Calculated properties

cristobalite-type AlPO4 [I-4] | BLYP | m_e* 0.57 mₑ
HfZr3Si4Se4 [I4mm] | PBE | theoretical VBM–CBM gap 0.00 eV
orthorhombic SnPbGeSi [Pmm2], -1.5% biaxial strain in the (001) plane | SCAN | theoretical VBM–CBM gap 0.00 eV
trigonal Al3NP2 [P3m1], +3% biaxial strain in the (0001) plane, other dimensions held | PBE | min. optical phonon freq. at Γ (imag. as negative) 99.57 1/cm
ZnGeN2 [P-6m2] | rev-vdW-DF2 | atomic volume 13.1 A^3/atom; vs experiment: ZnGeN2 (Pna21): volume = 11.40 Å³/atom (diffraction)
tetragonal ScAuTi2O6 [I-42m] | optB88-vdW | atomic volume 11.1 A^3/atom
orthorhombic CoPt2Ni [Pmmm], -4.5% biaxial strain in the (001) plane | EAM (force field) | atomic volume 12.3 A^3/atom
trigonal ScAlP2 [P3m1] | PBE | atomic volume 23.5 A^3/atom